Compound; Space group; Case; Functional; Theoretical smallest direct gap [eV]; expt.
SbNbC2; -; sheet, -2.4% uniaxial strain in its plane, at right angles to a shortest lattice vector; HSE06@PBE; 2.160; -
rutile GeO2; -; -; GW (G0W0 from PBE); 2.720; band gap 4.6 eV (rutile, single crystal, spectroscopic ellipsometry)
Ba2PbSn3O9; P4/mmm; at 5 GPa; r²SCAN; 2.773; -
Ti2BiKO6; Fm-3m; at 4 GPa; revPBE; 1.758; K0.5Bi0.5TiO3 (alloy, P4mm) at ambient pressure: optical gap 3.01 eV (ceramic, direct, (αhν)^2 plot, UV-visible Tauc plot)
Zn5S3Te2; C2; +3% uniaxial strain along [010]; PBE+D3(BJ); 1.461; -
NbPb2ScO6; Amm2; -; PBE0; 4.474; NbPb2ScO6 (alloy, Pm-3m): band gap 3.2 eV (optical absorption edge)
Rb3CsCl3I; Pm-3m; -1% uniaxial strain along [110]; HSE06@PBE; 5.380; -
SnPtS3Se; P3m1; -; rSCAN; 1.425; -